* monoclinic Sc₄SbBi₃ (110) surface in P2/c, 10.6 Å slab: HISS (remark: doubtful) computed smallest direct gap 0.348 eV
* tetragonal Cd₂SPo in I4̄2d: HSE06 computed smallest direct gap 0.757 eV
* rhombohedral MgTe in R3̄m, freestanding sheet, 1 monolayer: LDA computed smallest direct gap 2.989 eV [experiment: bulk MgTe (F-43m): band gap 3.6 eV]
* K2TlBr3 in Immm: HSE06 computed smallest direct gap 4.582 eV
* TlSe-type InGaTe₂ (100) surface, 8.3 Å slab: HISS computed smallest direct gap 1.096 eV
* tetragonal Li₂Cu₂TiS₄ in I4̄2m: LDA computed smallest direct gap 1.793 eV
* MgCdZn₃Te₅, (010) surface slab, ≈9-Å-thick layer with the outermost Te substituted by O, indices in the ordered crystal's lattice basis: HSE06 computed smallest direct gap 2.008 eV
* monoclinic Hg₂Zn₃Se₃Te₂ (010) surface in Cm, 8.5 Å slab: r²SCAN+D3(BJ)-ATM computed smallest direct gap 1.515 eV
* Bi2Se3 in P21/m, (100) surface, 14.4 Å film: HSEsol computed smallest direct gap 1.656 eV [experiment: bulk Bi2Se3 (tetradymite, R-3m): band gap 0.27 eV (298 K)]
* monoclinic Cs₂Pb₂STe₂ (010) surface in C2/m, 5.2 Å slab: HSE06 computed smallest direct gap 2.306 eV
* monoclinic GaAlSSe₂ (010) surface in Cc, 17.2 Å slab: HSE06 computed smallest direct gap 3.037 eV
* monoclinic Ag₂CdGeSe₃Te in Cm: r2SCAN computed smallest direct gap 0.169 eV
* tetragonal CsNaHgTe₂ (100) surface in I4̄m2, 11.9 Å slab: HISS+SOC computed smallest direct gap 1.361 eV
* tetragonal BaAlSiF (101) surface in P4/nmm, 11.5 Å slab: r²SCAN+SOC (remark: doubtful: the gap is so narrow that the bands may be crossed or inverted) computed smallest direct gap 0.059 eV
* orthorhombic HfGeO₄ (010) surface in Cmmm, 9.9 Å slab: PBEsol computed smallest direct gap 0.871 eV
* orthorhombic Pb₄CdS₅ (010) surface in Immm, 11.7 Å slab: HSE06 computed smallest direct gap 1.821 eV